Formula	Symmetry	System	experimental value	Functional	Remark	Result
ordered Ta$_{0.5}$Nb$_{0.5}$P	Imm2, orthorhombic	-	-	RPBE	-	volume 16.2 Å³/atom
Co$_{6}$PtNi	P-6m2, hexagonal	-	-	GGA-PBEsol	-	formation energy -0.04 eV/atom
HfTaB$_{2}$	P4/mmm, tetragonal	-	-	r²SCAN	-	calculated band gap 0.00 eV
BaPdZnAs$_{2}$	C2/m, monoclinic	-	-	PET-OMAD-S (machine-learned potential)	-	volume 21.6 Å³/atom
PbSi5N8	F-43m	-	-	HSE	-	calculated band gap 3.71 eV
L10 AuCu	P4/mmm, tetragonal	at 6 GPa	AuCu (P4/mmm) at ambient pressure: volume 14.39 Å³/atom (diffraction)	EAM (force field)	doubtful: it relaxed to a cell whose proportions differ from the given one's by over 8%	volume 13.7 Å³/atom
MoSSe	-	sheet, +6% biaxial strain in its plane	-	LDA	doubtful	ionization potential 5.44 eV
YNbO4	P-4m2	-	YNbO4 (M fergusonite (monoclinic), C2/c): highest zone-centre phonon 832 cm⁻¹ (Raman-active modes only, Raman spectroscopy)	MACE-MPA-0 (machine-learned potential)	without LO-TO splitting	highest zone-center phonon 630 cm-1
Ga$_{2}$AlPAs$_{2}$	P3m1, trigonal	-	-	r²SCAN+D3(BJ)	-	formation energy -0.53 eV/atom
delafossite AgInO$_{2}$	R-3m, rhombohedral	-	band gap 2.0 eV	GGA-PBE	-	calculated band gap 0.21 eV
LiBS2	P3m1	-1% uniaxial strain along [0001]	-	SevenNet-l3i5 (machine-learned potential)	-	energy relative to the unstrained cell 0.614 meV/atom; uniaxial stress, positive in tension -1.310 GPa
ordered MgTi$_{0.5}$Zr$_{0.5}$O$_{3}$	R3, rhombohedral	-	-	GGA-PBE	doubtful	electron effective mass 3.92 m_e
ScAlO$_{3}$	C2/c, monoclinic	at 8 GPa	-	GGA-PBE	-	electron effective mass 2.24 m_e
AlCo$_{6}$P$_{4}$	P-6m2, hexagonal	-	-	SCAN	doubtful: it includes the strain energy of another functional's geometry	formation energy -0.49 eV/atom
LiAg$_{2}$Sn	Fm-3m, cubic	at the lattice parameters of LiPd$_{2}$Sn	-	BLYP	-	calculated band gap 0.00 eV
ordered V$_{5}$Sn$_{1.5}$Si$_{1.5}$	P-62m, hexagonal	biaxially strained by -1.2% in the (10-10) plane	-	GGA-PBEsol	-	volume 14.5 Å³/atom